{"compound": "quaternary Heusler MnFeCoSi", "method": "r2SCAN", "net magnetization [μ_B/atom]": 1.58, "experiment": "saturation moment per atom = 0.925 μB (quaternary Heusler, Y-type (LiMgPdSn))"}
{"compound": "Re2P", "space_group": "#62", "method": "r2SCAN", "remark": "metallic, and in good metals electrons carry most of the heat", "K/G": 1.60, "longitudinal wave speed cL [km/s]": 5.95, "transverse wave speed cT [km/s]": 3.48, "mean sound speed [km/s]": 3.85, "Debye temperature [K]": 480, "glass limit of κ_lat [W/m·K]": 1.3}
{"compound": "Zr10CoSb5", "space_group": "I422", "method": "r2SCAN", "Co spin moment magnitude (with SOC) [μ_B]": 1.73, "net spin moment with SOC [μB per formula unit]": 1.43}
{"compound": "Cs3Er2I9", "space_group": "P63/mmc", "method": "r2SCAN+rVV10", "me* [m0]": 0.83}
{"compound": "BaCu4S4", "space_group": "#87", "method": "r2SCAN", "ρ × λ (worst axis) [×10⁻¹⁶ Ω m²]": 43.0}
{"compound": "Li4FeW3O12", "space_group": "#3", "method": "r2SCAN+U", "Fe 3d PDOS per atom integrated over occupied states": 6.2, "occupied Fe 3d band center relative to the valence band maximum [eV]": -3.45, "W 5d PDOS per atom integrated over occupied states": 3.0, "occupied W 5d band center relative to the valence band maximum [eV]": -5.91, "O 2p PDOS per atom integrated over occupied states": 5.0, "occupied O 2p band center relative to the valence band maximum [eV]": -4.17}
{"compound": "RbNa2Sn2Cl7", "space_group": "#44", "method": "r2SCAN+rVV10 shifted to the HSE06 gap", "na(589 nm)": 2.31, "refractive index at 589 nm for light polarized along b": 2.10, "refractive index nc at 589 nm": 2.12}
{"compound": "Hf7Sb2As2", "space_group": "Imm2", "method": "r2SCAN", "reflectivity (450 nm) [%]": 45, "reflectivity (550 nm) [%]": 47, "reflectivity (633 nm) [%]": 51, "reflectivity (650 nm) [%]": 51}
{"compound": "Hf4GaPN2", "space_group": "#187", "method": "r2SCAN", "reflectivity (450 nm) [%]": 52, "reflectivity (550 nm) [%]": 52, "reflectivity (633 nm) [%]": 52, "reflectivity (650 nm) [%]": 53}
{"compound": "Rb3Bi2USe6", "space_group": "#12", "method": "r2SCAN+rVV10", "net magnetization [μ_B/atom]": 0.00}
{"compound": "KZr2(AsO4)3", "space_group": "#167", "method": "r2SCAN", "modulus of rigidity [GPa]": 38.2, "tensile modulus [GPa]": 102, "Poisson's ratio σ": 0.33, "mass per unit volume [g cm⁻³]": 3.59, "hydrostatic bulk modulus [GPa]": 101, "universal anisotropic index": 0.67}
{"compound": "TaCoRu", "space_group": "#194", "method": "r2SCAN", "heat of formation [eV per atom]": -0.23}